Computed values

MACE-MPA-0 (machine-learned potential) predicts that MgCd2Zn2Te5 (C2/m) has a volume of 27 Å³ per atom.
DFT-LDA predicts that trigonal InGaN₂ (P3m1, No. 156) has a volume of 13 Å³ per atom.
In the lab, Se (P3121) shows a C33 of 74.1 GPa (hexagonal, single crystal, 300 K), a C44 of 14.9 GPa (hexagonal, single crystal, 300 K) and a Poisson's ratio of 0.27 (from measured elastic constants, ultrasonic). DFT (PBEsol) predicts that trigonal Se (P3121) (remark: doubtful: it relaxed to a cell whose proportions differ from the given one's by over 8%) has an elastic constant C33 of 104.0 GPa, an elastic constant C44 of 38.90 GPa and a Poisson's ratio (Hill average) of 0.221.
GFN1-xTB (tight binding) gives monoclinic InAlP₂ (Cm, No. 8) a volume of 24 Å³ per atom.
DFT (PBE) predicts that orthorhombic FeHf₂NbO₈ (Cmm2, No. 35) (remark: doubtful: it includes the strain energy of another functional's geometry) has a formation energy of -2.7 eV per atom.
In experiments on Bi2O2Se (I4/mmm), the formation enthalpy is -438 kJ/mol (give or take 0.035, at 298 K, from decomposition pressures). optB88-vdW predicts that rhombohedral bismuth oxyselenide (Bi₂O₂Se) (R-3m, No. 166) has a formation energy of -0.9 eV per atom.
rSCAN gives RbNbF3 (Pm-3m) (at 16 GPa) a density of states within about 0.2 eV of the Fermi level of 0.956 states/eV per atom.
DFT (PBE) gives monoclinic ScInN₂ (C2/m, No. 12) (+1.2% uniaxial strain along [001]) a lattice constant a of 10.79 Å, a lattice constant b of 3.259 Å, a lattice constant c of 5.707 Å, a density of 6.293 g/cm³, a mean distance to the nearest neighbour of 2.280 Å and a shortest distance from Sc to its first shell of neighbours of 2.249 Å.
SevenNet-l3i5+D3(BJ) (machine-learned potential) predicts that trigonal Cu₂GaAlO₄ (P-3m1, No. 164) has a bulk modulus of 170 GPa.
When YAlO3 (perovskite, Pnma) is measured, the formation enthalpy is -1813.4 kJ/mol (298 K). SevenNet-0+D3(BJ) (machine-learned potential) predicts that trigonal yttrium orthoaluminate (YAlO₃) (P3m1, No. 156) has a formation energy of -3.1 eV per atom.
DFT (PBEsol) gives tetragonal yttrium nickel borocarbide (YNi₂B₂C) (I4/mmm, No. 139) (+1.5% biaxial strain in the (110) plane) a volume of 11 Å³ per atom.
HSE06@PBE predicts that a 2D sheet of WMoSe₄ (-0.8% biaxial strain in its plane) has a computed smallest direct gap of 2.043 eV.